Simulation summary

trigonal CaMg₂Sb₂ (#164) by DFT (r2SCAN) -> lattice constant a 4.660 Å, lattice constant c 7.567 Å, density 3.876 g/cm³, mean distance to the nearest neighbour 2.932 Å, shortest distance between two atoms 2.846 Å [experiment: a = 4.66, c = 7.58 Å (CaAl2Si2 type, trigonal, literature diffraction), density 3.95 g/cm³ (Al2CaSi2 type, direct density measurement)]
triclinic Bi₂Se₃Te₃Y₂ (#1), chlorine incorporated on the selenium sublattice (Cl(Se)) (site 1 of 3), 1 in 9 by PBE+D3(BJ) -> lattice constant a 4.183 Å, lattice constant b 7.231 Å, lattice constant c 10.34 Å, mean distance from the doped site to its 6 nearest neighbours 3.196 Å, change in volume per atom 0.495 %
trigonal molybdenum sulfide selenide (MoSeS) (#164) by PBE+D3(BJ) -> lattice constant a 3.210 Å, lattice constant c 24.81 Å
trigonal Cd₃Mg₂O₈Zn₃ (#156), gold incorporated on the magnesium sublattice (Au(Mg)) (site 2 of 2), 25% Au by DFT-PBEsol -> lattice constant a 3.339 Å, lattice constant c 22.49 Å, mean distance from the doped site to its 4 nearest neighbours 2.326 Å, change in volume per atom 1.381 %
tetragonal CHfNTi (#99) by DFT (r2SCAN) -> lattice constant a 3.149 Å, lattice constant c 8.886 Å
monoclinic AsBrZn₂ (#3) by DFT-PBEsol -> lattice constant a 7.013 Å, lattice constant b 4.101 Å, lattice constant c 9.368 Å, density 5.280 g/cm³, mean distance to the nearest neighbour 2.405 Å, β of the conventional cell 90.00 °
monoclinic PtSSe (#11), phosphorus incorporated on the selenium sublattice (P(Se)), 25% P by PBE+D3(BJ) -> lattice constant a 4.626 Å, lattice constant b 3.661 Å, lattice constant c 6.319 Å, mean distance from the doped site to its 3 nearest neighbours 2.402 Å, change in volume per atom -4.001 %
tetragonal Al₂GaInN₄ (#82) by DFT-PBE -> lattice constant a 4.607 Å, lattice constant c 9.123 Å
coloradoite (mercury telluride), antimony incorporated on the tellurium sublattice (Sb(Te)), 1 in 16 by DFT-PBEsol -> lattice constant a 6.508 Å, mean distance from the doped site to its 4 nearest neighbours 2.719 Å, change in volume per atom -0.472 %
rhombohedral In₂MgN₂ (#166) by DFT-PBE -> lattice constant a 3.336 Å, lattice constant c 23.29 Å, density 6.257 g/cm³, mean distance to the nearest neighbour 2.263 Å, shortest distance between two atoms 2.247 Å
monoclinic Cd₃S₃Se₂Zn₂ (#8), antimony incorporated on the sulfur sublattice (Sb(S)) (next to 1 Cd and 3 Zn), 1 in 9 by DFT-PBEsol -> lattice constant a 13.54 Å, lattice constant b 4.102 Å, lattice constant c 10.02 Å, mean distance from the doped site to its 4 nearest neighbours 2.621 Å, change in volume per atom 2.422 %
tetragonal SSiTh (#139), phosphorus incorporated on the sulfur sublattice (P(S)), 1 in 10 by DFT (r2SCAN) -> lattice constant a 3.910 Å, lattice constant c 17.29 Å, mean distance from the doped site to its 5 nearest neighbours 2.891 Å, change in volume per atom 0.321 %
trigonal Ge₂Sc₂Te₅ (#164), iodine incorporated on the tellurium sublattice (I(Te)) (next to 3 Sc), 1 in 20 by rev-vdW-DF2 -> lattice constant a 4.159 Å, lattice constant c 17.14 Å, mean distance from the doped site to its 3 nearest neighbours 2.964 Å, change in volume per atom -0.003 %
monoclinic NbSnTe₄ (#10), bismuth incorporated on the tin sublattice (Bi(Sn)), 1 in 4 by PBE+D3(BJ) -> lattice constant a 6.215 Å, lattice constant b 3.784 Å, lattice constant c 7.451 Å, mean distance from the doped site to its 6 nearest neighbours 3.069 Å, change in volume per atom 0.896 %
monoclinic CrF₄Na (#10) by DFT-PBEsol -> lattice constant a 5.012 Å, lattice constant b 3.053 Å, lattice constant c 5.016 Å, density 3.271 g/cm³, mean distance to the nearest neighbour 1.950 Å, mean distance from Na to its 6 nearest neighbours 2.275 Å
Ba₂O₃Pd, thin (100)-oriented layer, about 10 Å thick by DFT-PBE -> lattice constant a 4.134 Å, lattice constant b 13.37 Å, mean distance to the nearest neighbour 2.208 Å, height between the outermost atoms 7.692 Å
cubic ordered Sn₀.₅Ge₀.₅ (#216) by DFT-PBEsol -> lattice constant a 6.112 Å, density 5.567 g/cm³, mean distance to the nearest neighbour 2.646 Å, mean distance from Sn to its 4 nearest neighbours 2.646 Å
monoclinic GeO₈SiSn₂ (#6), aluminum incorporated on the tin sublattice (Al(Sn)) (site 2 of 2), 25% Al by DFT-PBE -> lattice constant a 4.524 Å, lattice constant b 2.983 Å, lattice constant c 9.178 Å, mean distance from the doped site to its 6 nearest neighbours 1.938 Å, change in volume per atom -3.168 %
orthorhombic calcium thiogallate (CaGa₂S₄) (#66) by DFT-PBEsol -> lattice constant a 6.006 Å, lattice constant b 9.992 Å, lattice constant c 10.05 Å
Pt6GaSn (P4/mmm) by DFT-PBE -> lattice constant a 4.003 Å, lattice constant c 7.996 Å
rhombohedral AlCdInO₄ (#160) by DFT-PBEsol -> lattice constant a 3.317 Å, lattice constant c 26.93 Å, density 6.178 g/cm³, mean distance to the nearest neighbour 1.995 Å, mean distance from Al to its 5 nearest neighbours 1.896 Å
monoclinic Al₄As₄GaSb (#8), germanium incorporated on the arsenic sublattice (Ge(As)) (site 4 of 4), 1 in 12 by DFT-PBE -> lattice constant a 7.138 Å, lattice constant b 4.128 Å, lattice constant c 17.09 Å, mean distance from the doped site to its 4 nearest neighbours 2.470 Å, change in volume per atom 0.086 %
Ta6InSn (Pm-3) by DFT-PBE -> lattice constant a 5.327 Å
rock salt zirconium carbide (#225), bismuth incorporated on the zirconium sublattice (Bi(Zr)), 1 in 16 by DFT (r2SCAN) -> lattice constant a 4.741 Å, mean distance from the doped site to its 6 nearest neighbours 2.470 Å, change in volume per atom 1.784 %